crystal & symmetry & system & theory & remark & result & experiment \\
\hline
rutile hafnium(IV) oxide & - & +2% biaxial strain in the (001) plane & DFT-PBE & - & V/N 13 Å3/atom & unstrained HfO2 (P21/c): volume 11.53 Å³/atom (diffraction) \\
LaPd₂Ga₃ & P6/mmm, No. 191 & - & CHGNet 0.3.0 (machine-learned potential) & - & V/N 19 Å3/atom & volume 18.29 Å³/atom (diffraction) \\
In₅P₂As₃ & C2, No. 5 & - & vdW-DF-cx & - & formation energy per atom -0.2 eV per atom & - \\
monoclinic indium digermanate & - & -1.2% uniaxial strain along [001] & DFT-PBEsol & - & electron band mass 0.24 m_e & - \\
CuMnSeTe & R3m, No. 160 & - & DFT-PBEsol & not the ground state & formation energy per atom -0.1 eV per atom & - \\
MgZr₂O₅ & Cmcm, No. 63 & at 5 GPa & DFT-PBEsol & - & V/N 13 Å3/atom & - \\
V₄CrN₅ & I4/m, No. 87 & on the lattice of Ti4CrN5 & DFT-r2SCAN & - & net spin moment 0.8 μB/atom & - \\
Ga₂BP₃ & Imm2, No. 44 & at 20 GPa & PET-MAD-S 1.6 (machine-learned potential) & - & V/N 15 Å3/atom & - \\
greenockite (cadmium monosulfide) & - & -2.4% biaxial strain in the (11-20) plane & DFT-PBEsol & - & directionally averaged hole effective mass (harmonic mean) 0.336 m_e; strain energy 7.226 meV atom⁻¹; average in-plane normal stress (+ tensile, − compressive) -1.736 GPa & unstrained CdS (P63mc): hole mass 0.8 m_e (density-of-states) \\
HfZrTi₂Ir₄Si₄ & Pm, No. 6 & +4.5% shear strain between [100] and [010] & DFT-PBE & - & N(E) within ~0.4 eV of EF 0.601 states/eV per atom; strain energy 10.86 meV atom⁻¹; σ_shear 5.036 GPa & - \\
Ag₂TaNbO₆ & C2, No. 5 & on the lattice of Na2TaNbO6 & DFT-r2SCAN & - & mean nearest-neighbor separation 2.035 Å; average distance from the Ag site to its 7 nearest neighbors 2.456 Å & - \\
D023 HfAl3 & I4/mmm & +0.75% biaxial strain in the (100) plane & DFT-PBE & - & N(E) within ~0.2 eV of EF 0.289 states/eV per atom; strain energy 1.324 meV atom⁻¹; average in-plane normal stress (+ tensile, − compressive) 1.641 GPa & - \\